DFT results

Within r2SCAN+rVV10, Cs2CoMnF6 in I4/mmm is found to have a largest local moment of 4.19 μB, a magnetisation μ_0M of 0.15 T and an energy gain of the FM state over the most stable alternative spin configuration of -60 meV per magnetic atom. When Cs2CoMnF6 (12R, R-3m) is measured, the saturation moment per atom is 0.199 μB.
CmNi₂GeP in I4mm was studied in r2SCAN, where its V/N equals 15.3 Å^3/atom.
Within r2SCAN, Co₂Pt₂V in P4/m is found to have a heat of formation of -0.29 eV atom⁻¹.
Within r2SCAN, GdN₄TiV in Amm2 is found to have a ρ of 6.94 g/cm³, a cohesive energy E_c of 6.01 eV atom⁻¹ and a total density of states (TDOS) at E_F of 0.12 per eV per atom.
HO₂Pd in P2₁ was studied in HSE06, where its largest local moment equals 0.56 μB and its magnetisation μ_0M equals 0.00 T.
Within r2SCAN+rVV10, Cl₉Rb₃Y₂ in P321 is found to have a V/N of 30.3 Å^3/atom.
EuHf₂NaO₆ in Cmmm was studied in PBEsol, where its Hubbard-I promotion energy of an f electron into empty conduction states equals 8.9 eV.
Within r2SCAN+rVV10, Te₂Tl in P3̄m1 is found to have a total magnetic moment per atom of 0.00 Bohr magnetons per atom.
polar corundum gallium ferrite was studied in r2SCAN+rVV10, where its ρ equals 5.89 g/cm³, its energy above the convex hull of competing phases equals 36 meV atom⁻¹ and its cohesive energy E_c equals 5.21 eV atom⁻¹. Measurements on FeGaO3 (phase not stated) find a density of 5.53 g/cm³ (Ga(2-x)Fe(x)O3 with x about 1, orthorhombic).
lithium triborate in Pna2₁ was studied in G0W0@r2SCAN, where its calculated direct–fundamental quasiparticle gap difference (G₀W₀, electron–hole interaction neglected) equals 0.00 eV.
ThRuAs in P4/nmm was studied in the learned potential PET-MAD, at its own relaxed structure and not DFT's, where its average atomic volume at the MLIP-relaxed geometry equals 20.48 Å^3/atom, its MLIP formation energy of the MLIP-relaxed structure equals -0.912 eV atom⁻¹ and its MLIP hull distance at the MLIP-optimized geometry equals 144 meV atom⁻¹.
Within r2SCAN+D4, Cl₃GeH₄P in R3m is found to have a calculated energy gap of 2.31 eV.
Within PBE, Cs₅CuSe₃ in P6₃/mmc is found to have a calculated smallest direct band-gap energy E_g,dir of 1.74 eV.
CdF₅Lu in P6₃/mmc was studied in PBE, where its V/N equals 13.6 Å^3/atom.
Tl2InBr3 in Cmcm was studied in DD-RSH-CAM with spin-orbit coupling, where its calculated DD-RSH-CAM direct–fundamental gap difference E_g,dir − E_g equals 0.00 eV.
NOs₂Re₂ in P6₃/mmc was studied in r2SCAN, where its V/N equals 12.5 Å^3/atom.
NaTl2ScF6 in Fm-3m was studied in r2SCAN, where its ρ equals 6.22 g/cm³, its energy above the convex hull of competing phases equals -36 meV atom⁻¹ and its cohesive energy E_c equals 4.57 eV atom⁻¹.
tristrontium tungstate in Cc was studied in r2SCAN, where its V/N equals 14.3 Å^3/atom.
hexagonal CsMgCl3 in P63/mmc was studied in r2SCAN, where its V/N equals 28.6 Å^3/atom.
Fe2Te3Se in R-3 was studied in r2SCAN, where its total magnetic moment per atom equals 0.20 Bohr magnetons per atom.
cuprous aluminate in I4̄m2 was studied in PBE, where its ρ equals 3.93 g/cm³, its energy above the convex hull of competing phases equals 123 meV atom⁻¹ and its cohesive energy E_c equals 5.22 eV atom⁻¹. Measurements on CuAlO2 (delafossite, R-3m) find a density of 5.06 g/cm³.
CFeSc in P4₂/mmc was studied in r2SCAN, where its V/N equals 13.5 Å^3/atom.
Within r2SCAN+rVV10, Ag₃InTe₄Tl₂ in P4₂/mcm is found to have a B_0 of 30 GPa.
GeHg₂Se₄ in I4̄ was studied in G0W0@r2SCAN, where its minimum direct gap from r²SCAN-based G₀W₀ equals 1.35 eV and its smallest vertical gap minus band gap by single-shot GW on r2SCAN orbitals equals 0.00 eV. As measured, GeHg2Se4 (I-4) has an optical gap of 1.17 eV (at an unstated temperature, by diffuse reflectance).